- TiV$_{2}$ (I4/mmm, tetragonal): HSE06 bulk elastic modulus 162 GPa
- Mg2SiO4 (Fd-3m): PBEsol mean κ$_{lat}$ (T = 300 K) 32.28 W/m-K, isotopically pure lattice thermal conductivity κ$_{pure}$ at 300 K, averaged over x, y and z 33.24 W/m-K [measured: Mg2SiO4 (forsterite, Pnma): thermal conductivity 4.8 W/(m K) (298 K, average of literature measurements, mostly 20-35 C)]
- GaAl3P2Bi2 (R3m): PBEsol lowest zone-centre optic mode frequency (negative when imaginary) 25.78 cm^-1
- ordered Sn$_{0.375}$Si$_{0.125}$Ge$_{0.5}$ (Amm2, orthorhombic): HSE06 calculated E$_{g}$ 0.00 eV
- B2 CoGa (Pm$\bar{3}$m, cubic), +3% isotropic strain within the (111) plane: r2SCAN-L cell volume per atom 12.1 Å^3/atom [measured: unstrained CoGa (Pm-3m): volume 11.98 Å³/atom (diffraction)]
- ClIn (Cmcm, orthorhombic): HSE06 calculated E$_{g}$ 1.73 eV
- Ir$_{3}$SiV$_{2}$ (P4/mmm, tetragonal): PBEsol (remark: without LO-TO splitting) ω$_{max}$(Γ) 413 cm^-1
- B2 RhGa (Pm-3m): r²SCAN average DOS within approximately ±0.2 eV of the Fermi level 0.383 states/eV per atom, mean carrier speed at the Fermi energy 4.788 10⁵ m/s
- ordered Cd$_{0.5}$Hg$_{0.5}$O (Pmmn, orthorhombic): LDA average DOS within approximately ±0.4 eV of the Fermi level 0.340 states/eV per atom, frequency of the highest optical mode at Γ in the computed cell 395.8 cm^-1
- TeO2 (Fdd2), +1% uniaxial strain along [010]: r²SCAN cell volume per atom 15.9 Å^3/atom [measured: unstrained TeO2 (P41212): volume 14.66 Å³/atom (diffraction)]
- K$_{6}$S$_{2}$Se (I4/mmm, tetragonal): PET-OMat-S (machine-learned potential) (remark: without LO-TO splitting) ω$_{max}$(Γ) 195 cm^-1
- AlBP$_{2}$ (Pmc2$_{1}$, orthorhombic): PET-OMAD-S (machine-learned potential) heat of formation -0.30 eV/atom